tantalum telluride Ta₂Te₃ [P2₁/m], 2D form, 2 layers / r²SCAN+D3(BJ) / electronic density of states near the Fermi level (within about 0.2 eV) 0.318 states/eV per atom
CdZn₂SSe₂ [I4̄m2], (100) slab, 6.0 Å film / r²SCAN+D4 / calculated Eg (direct) 2.052 eV
nickel tin antimonide Ni₂SnSb [P6̄m2] / r2SCAN meta-GGA / E_form -0.3 eV atom⁻¹
BaAl4SeS6 [P1], middle pair / DFT (PBEsol) (remark: doubtful: the reference from which the result counts may be unsound) / binding energy Eb of the defect pair (negative for attraction) -0.017 eV
Y₃Se₂S₂ [C2/m], (001) slab, 13.6 Å film / DFT (PBEsol) / electronic density of states near the Fermi level (within about 0.2 eV) 0.257 states/eV per atom
Cu3Sn [Pm-3m], (111) surface, 4.4 Å film / rMS-RPBEl / calculated Eg 0.0 eV; vs observed: bulk Cu3Sn (phase not stated): band gap = 0 eV (a metal, no gap)
TiNbAu intermetallic [P4/nmm], neutral Au antisite on the Nb site (Au_Nb), 24-atom cell, from the pure elements / HSE06 hybrid DFT (remark: doubtful: it includes the strain energy of another functional's geometry) / formation energy E_f -0.3 eV
Ti₃Ru₂ intermetallic [P4/mmm], (101) slab, 6.0 Å film / r²SCAN+rVV10 / electronic density of states near the Fermi level (within about 0.2 eV) 0.839 states/eV per atom
MnFe₂Pt intermetallic [I4/mmm], (100) slab, 3.6 Å film / DFT (PBEsol) (remark: not the ground state) / avg. NN distance rNN 2.456 Å / z_max − z_min of the slab's atomic positions 2.362 Å / minimum interatomic distance 2.375 Å
double perovskite Sr₂AlTaO₆ [Fm3̄m], Pt substitutional on Ta (Pt_Ta), 1 in 4 / r2SCAN meta-GGA / net spin magnetic moment per cell 0.999 Bohr magnetons / maximum local spin moment 0.355 Bohr magnetons
GeS [R3m], (112̄0) slab, 7.5 Å film / PBEsol+SOC / ionization potential (IP) 4.9 eV; vs observed: GeS (orthorhombic (GeS-type, Pnma)): ionisation energy = 5.7 eV (photoemission)
potassium magnesium silver sulfide KMgAgS₂ [P2/c], neutral S vacancy (V_S), 40-atom cell / r2SCAN meta-GGA / mean outward NN displacement Δr around the defect -0.150 Å / maximum host-atom displacement Δr_max 0.502 Å
Rh₄NiIn₅ intermetallic [P4/mmm], Pb substitutional on In (Pb_In) (site 1 of 3), 1 in 20 / PET-MAD-S 1.6 (machine-learned potential) / substitution energy 1.3 eV
Hf₂TiSiC₄ [P3m1], Ta substitutional on Ti (Ta_Ti), 1 in 4 / r2SCAN meta-GGA / lattice parameter a 3.398 Å / c-axis length 11.09 Å / ⟨dNN⟩ (dopant site, 4-fold coordination) 2.044 Å / relative variation of the volume per atom 0.388 %
cadmium mercury zinc sulfide Cd₃HgZn₂S₆ [P3m1], N substitutional on S (N_S) (site 5 of 6), 1 in 18 / WC (remark: doubtful: it includes the strain energy of another functional's geometry) / substitution energy 3.2 eV
Ca₄Zn₂Al intermetallic [R3̄m], (101̄1) slab, 8.7 Å film / DFT-LDA / work function φ 2.7 eV
lithium iridium chloride Li₂IrCl₆ [R3̄], 2D form, 1 layer / rVV10 / net magnetic moment μ 0.1 μB/atom
BaSrIn intermetallic, (110)-oriented slab, about 14 Å thick, with Na for the outermost Ba / DFT (PBEsol) / work function φ 2.9 eV
ordered AlP₀.₇₅As₀.₁₂₅Sb₀.₁₂₅ [Amm2] / MVS / calculated largest gap near EF 1.467 eV / calculated energy gap between occupied and unoccupied states 1.467 eV
TiMo2S5Se [Cm], sheet, 1 layer / rVV10 (remark: doubtful) / ionization potential (IP) 6.0 eV
CaPtPdAl₂ intermetallic [P4/nmm] / r2SCAN meta-GGA / electronic density of states near the Fermi level (within about 0.4 eV) 0.448 states/eV per atom
Pd₆AlCd intermetallic [P4/mmm] / DFT-LDA / electronic density of states near the Fermi level (within about 0.4 eV) 0.811 states/eV per atom
chalcopyrite AgGaS₂, Pt substitutional on Ag (Pt_Ag), 25% Pt / r2SCAN meta-GGA / net spin magnetic moment per cell 1 Bohr magnetons / maximum local spin moment 0.533 Bohr magnetons
Co4ZrNbGe4 [Cmmm] / PET-OMat-S (machine-learned potential) / shear modulus (VRH average) 66.81 GPa / modulus of elasticity (Hill average) 176.4 GPa / highest phonon frequency at q = 0 for the cell used in the calculation 353.5 cm-1 / E_mix (ref. Co₂ZrGe₂ and Co₂NbGe₂, both I4/mmm) -1.881 meV/atom / Voigt-Reuss-Hill Poisson ratio ν_VRH 0.320 / longitudinal acoustic velocity (polycrystalline average) 5.553 km s⁻¹
Y6GaTe5 [C2/m] / r²SCAN+D3(BJ)-ATM / calculated Eg 0.0 eV
barium copper nitride Ba₂CuN₂ [I4/mmm], K substitutional on Ba (K_Ba), 1 in 10 / r2SCAN meta-GGA / lattice parameter a 4.038 Å / c-axis length 13.04 Å / ⟨dNN⟩ (dopant site, 5-fold coordination) 2.985 Å / relative variation of the volume per atom -0.430 %
Ba2IrAgN [P4/mmm], neutral Ba vacancy, 30-atom cell, from the pure elements / optB88-vdW (remark: doubtful: it includes the strain energy of another functional's geometry) / formation energy E_f 2.5 eV
iridium oxide IrO₂ [P4₂/mnm] / DFT-LDA / electronic density of states near the Fermi level (within about 0.2 eV) 0.481 states/eV per atom
fcc Cu, substitutional Rh dopant (Rh_Cu), 1 in 27 / HSEsol (remark: doubtful) / electronic density of states near the Fermi level (within about 0.4 eV) 0.197 states/eV per atom
Sr3In2P4 [Pnnm], Tl substituting for In, 25% Tl / HSE06 hybrid DFT / calculated largest gap near EF 1.086 eV / calculated energy gap between occupied and unoccupied states 1.086 eV
Nb₂MoZn intermetallic [P4/mmm] / r2SCAN meta-GGA / electronic density of states near the Fermi level (within about 0.4 eV) 0.532 states/eV per atom
L12 FePd3 [Pm-3m], Cd substituting for Fe, 1 in 8 / DFT-LDA / electronic density of states near the Fermi level (within about 0.4 eV) 1.085 states/eV per atom / electron spin polarization in an energy window around EF -44.86 % / net spin magnetic moment per cell 28.91 Bohr magnetons / maximum local spin moment 3.149 Bohr magnetons